crystal & space group & case & method & remark & result & measured \\
\hline
In2CO & P3m1 & - & SevenNet-0 (machine-learned potential) & without LO-TO splitting & highest Γ-point phonon frequency 568 cm⁻¹ & - \\
CdZrCSe & P3m1 & -2% uniaxial strain along [0001] & PBE & - & mean lateral strain ε_lat 0.358 % & - \\
GeMo2SnTe6 & R3 & (0001)-plane biaxial strain: -1% & rev-vdW-DF2 & - & average DOS within approximately ±0.2 eV of the Fermi level 0.494 states/eV per atom; degree of spin polarisation around EF 73.83 %; maximum local spin moment 1.858 μB; energy difference ΔE with respect to the unstrained lattice 1.403 meV per atom; average of the two in-plane principal stresses (tension taken as positive) -0.663 GPa & - \\
PbBr2 & R-3m & started as R-3m (form 2) & rVV10 & - & calculated density 5.721 g/cm³; avg. NN distance rNN 3.083 Å; lattice parameter a 4.460 Å; lattice parameter c 37.10 Å; minimum nearest-neighbour distance for Pb 3.083 Å & PbBr2 (Pnma): density = 6.7 g/cm³ \\
ZrO2 & P4_2/nmc & - & MACE-MPA-0 (machine-learned potential) & without LO-TO splitting & highest Γ-point phonon frequency 598 cm⁻¹ & highest zone-centre phonon = 648 cm⁻¹ (tetragonal, powder, Raman spectroscopy) \\
ScYAl2N4 & P4/mmm & - & r²SCAN & - & effective mass of electrons 0.35 m0 & - \\
Ga5P2As2Sb & Cm & (001)-plane biaxial strain: -3% & PBEsol & - & lattice parameter a 12.87 Å; unit-cell edge length b 3.882 Å; lattice parameter c 9.826 Å; calculated density 5.206 g/cm³; avg. NN distance rNN 2.373 Å; minimum first-shell distance around As 2.418 Å & - \\
K6CoGe2O8 & P-1 & - & r²SCAN & - & net magnetic moment μ 0.18 μB per atom & - \\
KLiTa2O6 & R3 & - & SCAN & doubtful: it includes the strain energy of another functional's geometry & ΔEf -2.90 eV per atom & - \\
CuSn2 & I4/mmm & - & TPSS & - & atomic volume 21.2 Å3/atom & - \\
NbW3O8 & Cmmm & in the NbV3O8 lattice & PBEsol & - & average DOS within approximately ±0.4 eV of the Fermi level 0.358 states/eV per atom & - \\
SnPt3SSe7 & P3m1 & (0001)-plane biaxial strain: +0.8% & GFN1-xTB (tight binding) & - & atomic volume 18.7 Å3/atom & - \\
Ge2Si & P3m1 & under uniaxial strain of +1.5% in the [11-20] direction & PBE & - & harmonic average of the effective mass of holes over crystal directions 0.077 m0 & - \\
WSe2 & - & 2D form & HSE06 & - & calculated minimum direct band gap 2.011 eV & - \\
Ce2ZrSe6 & P-3m1 & - & PBEsol & - & calculated density 6.280 g/cm³; avg. NN distance rNN 2.813 Å; lattice parameter a 4.871 Å; lattice parameter c 10.88 Å; avg. 1NN shell distance (Se site) 3.116 Å & - \\
Zn2Sc2O5 & P63/mmc & - & r²SCAN & - & calculated minimum direct band gap 2.959 eV & - \\
Ga4Se3S & Pm & - & SevenNet-l3i5+D3(BJ) (machine-learned potential) & without LO-TO splitting & highest Γ-point phonon frequency 299 cm⁻¹ & Ga4Se3S (alloy, P-6m2): highest zone-centre phonon = 324.9 cm⁻¹ (300 K, Raman scattering) \\
GeSi2C2Sn & Imm2 & - & PET-OMAD-S (machine-learned potential) & - & atomic volume 15.0 Å3/atom & - \\
CaFCl & P4/nmm & -0.75% biaxial strain in the (001) plane & PBE & - & effective mass of electrons 0.71 m0 & - \\
antifluorite Mg2Ge & Fm-3m & - & MACE-MPA-0 (machine-learned potential) & - & ΔEf -0.27 eV per atom & formation enthalpy = -115.2 kJ/mol (cubic, 298 K) \\
C15 SrAl2 & - & - & vdW-DF-cx & - & average DOS within approximately ±0.2 eV of the Fermi level 0.487 states/eV per atom & - \\
AuGaTe2 & R-3m & at 4 gigapascals & PBE+D3 & - & atomic volume 23.1 Å3/atom & - \\
PdIn & Pm-3m & - & r²SCAN & - & C44 55.72 GPa; Poisson's ratio from the Hill-averaged bulk and shear moduli 0.383; polycrystalline longitudinal elastic wave velocity vl 4.122 km s⁻¹; polycrystalline transverse sound velocity 1.798 km s⁻¹; elastic-constant Debye temperature TD 232.8 K & - \\
SnScSbTe4 & - & 2D form & HSE06 & doubtful: the step to a band edge, which was taken from another method's bands, may not hold here & VBM depth below vacuum 4.30 eV & - \\
Cu2Mn2AsSb & P4mm & -1.2% uniaxial strain along [001] & LDA & not the ground state & average DOS within approximately ±0.2 eV of the Fermi level 0.572 states/eV per atom; degree of spin polarisation around EF -40.26 %; maximum local spin moment 3.933 μB & - \\
YSc2InN4 & I-4m2 & under uniaxial strain of -3% in the [110] direction & PBE0 & - & calculated bandgap energy 2.34 eV & - \\
InScO3 & R32 & in the InGaO3 lattice & LDA & - & effective mass of electrons 0.36 m0 & - \\
Sn2HfSiO8 & P2 & in the Sn2GeSiO8 lattice & PBEsol & - & effective mass of electrons 0.36 m0 & - \\
BAlN2 & P3m1 & - & PBEsol & - & total energy with respect to the C2 structure 106.8 meV per atom & - \\
V2O5 & - & 2D form, ε = +3% along the shortest lattice translation, zero transverse strain & HSE06 & - & electron affinity (EA) 6.20 eV & - \\
Ta2O5 & Pbam & - & PBE & - & calculated density 5.842 g/cm³; avg. NN distance rNN 1.873 Å; lattice parameter a 5.781 Å; unit-cell edge length b 12.02 Å; lattice parameter c 3.616 Å; minimum nearest-neighbour distance for Ta 1.827 Å & Ta2O5 (phase not stated): density = 8.2 g/cm³ (given as specific gravity) \\
Cd2PI & R3m & -1.5% biaxial strain in (0001), no Poisson relaxation & LDA & - & energy difference ΔE with respect to the unstrained lattice 5.031 meV per atom; average of the two in-plane principal stresses (tension taken as positive) -1.864 GPa & - \\